Simulation summary

Ag2CaGeCl6 (R3) by PBEsol => volume 24 A^3/atom
GePb2Te3 (P-3m1), at p = 2 GPa by optB88-vdW => volume 31 A^3/atom
NbRhGe (F-43m), +0.5% uniaxial strain along [110] by MS0 => volume 17 A^3/atom
Cs2Te (Pnma) by r2SCAN => volume 53 A^3/atom
Na2ScInBr6 (R3) by PET-OMat-S (machine-learned potential) => volume 33 A^3/atom
ordered Ba0.5Ca0.5Mg (P4/mmm) by PBEsol => volume 34 A^3/atom
GeBiTe3 (R-3), under uniaxial strain of +3% in the [1-100] direction by rVV10 => volume 35 A^3/atom
ZnInAlS4 (I-4), biaxial ε∥ = -3%, (100) plane by PET-OMat-S (machine-learned potential) => volume 23 A^3/atom
NiCu2 (P-3m1), +1.5% uniaxial strain along [11-20] by MEAM (force field) => volume 12 A^3/atom
CsKC8N6 (Cm) by AM05 => volume 22 A^3/atom
ZnAlAsS (R3m), -2.4% biaxial strain in the (0001) plane by MS-B86bl => volume 21 A^3/atom
In2Sc3P5 (C2/m) by PET-OMAD-S (machine-learned potential) => volume 19 A^3/atom
ordered In0.25Ga0.75P0.5Sb0.5 (R3m) by r2SCAN+SOC => volume 26 A^3/atom
SrMgBr2 (R-3m) by PBEsol => volume 44 A^3/atom
Ag2Te (P212121) by HISS => volume 23 A^3/atom [experiment: Ag2Te (P21/c): volume 22.58 Å³/atom (295 K, diffraction)]
CuMoO4-III, biaxial ε∥ = -1.5%, (010) plane by PBEsol (remark: not the ground state) => volume 11 A^3/atom [experiment: unstrained CuMoO4 (P-1): volume 11.13 Å³/atom (diffraction)]
AlSe (P63/mmc) by PBEsol+D3(BJ) => volume 19 A^3/atom
Cu2SnSiO6 (Pmm2) by PBEsol+U (remark: not the ground state; doubtful: it relaxed to a cell whose proportions differ from the given one's by over 8%) => volume 12 A^3/atom
InGa3As3N (Pm), under uniaxial strain of +1.2% in the [001] direction by r2SCAN => volume 21 A^3/atom
Nb3Ru (Fm-3m) by HSE06 => volume 16 A^3/atom
LuSc3B8 (P6/mmm) by r2SCAN => volume 10 A^3/atom
PdAu2Zn2 (R-3m) by HISS => volume 16 A^3/atom
ScGeS (P4/nmm) by HISS => volume 18 A^3/atom
BiVO4 (C2/m) by r2SCAN => volume 16 A^3/atom [experiment: BiVO4 (Pbcn): volume 13.44 Å³/atom (diffraction)]